| compound | space group | case | functional | volume [Å³ per atom] | measured |
|---|---|---|---|---|---|
| Zn8Ge8Sb15N | C2 | - | HSEsol | 26.3 | - |
| MnCo4Ge6 | I-42m | - | r2SCAN meta-GGA | 14.4 | - |
| cubic Th31Yb | Pm-3m | - | DFT (PBEsol) | 30.3 | - |
| monoclinic Zr24P8H | P2 | - | r²SCAN+rVV10 | 19.1 | - |
| tetragonal Sn4Sr3Sb | I4/mcm | - | r²SCAN+rVV10 | 31.5 | - |
| Sn3GeO8 | Immm | - | HSE06 hybrid DFT | 11.3 | - |
| MgHg3Cd8S12 | P1 | - | HSEsol | 24.5 | - |
| CdSn2O5 | Cmcm | - | HSE06 hybrid DFT | 14.0 | - |
| β-MgMoO4 | C2/m | - | r2SCAN meta-GGA | 13.3 | volume 13.23 Å³/atom (293 K, diffraction) |
| monoclinic SnZn3K2P4 | Cm | - | r²SCAN+rVV10 | 22.6 | - |
| Ta4W2Mo3 | P-3m1 | - | r2SCAN meta-GGA | 16.6 | - |
| cubic Tc2TaHf | Fm-3m | - | r2SCAN meta-GGA | 16.5 | - |
| HfSnO3 | Pbam | - | r2SCAN meta-GGA | 14.1 | - |
| trigonal AlZr10Sb6 | P-31m | - | r2SCAN meta-GGA | 21.9 | - |
| rhombohedral Pd12ULi6 | R-3 | - | r2SCAN meta-GGA | 14.9 | - |
| IrSb3 | Im-3 | - | r²SCAN+rVV10 | 25.1 | volume 24.73 Å³/atom (diffraction) |
| triclinic BiTbCaSrO6 | P-1 | - | r²SCAN+rVV10 | 14.3 | - |
| monoclinic In7Sb25S48 | Cm | spin-paired calculation | HSE06+D3 | 24.5 | - |
| tetragonal MgCu2O4 | I41/amd | - | r²SCAN+U+rVV10 | 11.0 | - |
| B8 BeSe | - | - | HSEsol | 14.4 | - |
| Sr3PbNiO6 | R-3c | - | r2SCAN meta-GGA | 14.7 | - |
| orthorhombic CoSrO3 | Cmcm | - | r2SCAN meta-GGA | 10.9 | CoSrO3 (Pm-3m): volume 11.23 Å³/atom (diffraction) |
| monoclinic CrBaTeO6 | C2 | - | HSE06 hybrid DFT | 14.7 | - |
| orthorhombic FeHfP | Pnma | - | r²SCAN+rVV10 | 13.9 | - |
| monoclinic Sc2GeO5 | C2/c | - | r²SCAN+rVV10 | 12.6 | volume 12.69 Å³/atom (diffraction) |
| triclinic NbLi7O6 | P1 | - | HSE06 hybrid DFT | 8.9 | - |
| L10 AgPd | - | - | r2SCAN meta-GGA | 16.0 | - |
| orthorhombic Al5Ni2La | Immm | - | r2SCAN meta-GGA | 17.0 | - |
| Hg4CdTeSe4 | I-4m2 | - | r²SCAN+rVV10 | 30.0 | - |
| Ho2NiSi3 | P6/mmm | - | r2SCAN meta-GGA | 18.1 | - |
| trigonal TiGdSbO6 | P312 | - | r2SCAN meta-GGA | 12.8 | - |
| orthorhombic RuV5 | Cmmm | - | r2SCAN meta-GGA | 13.2 | - |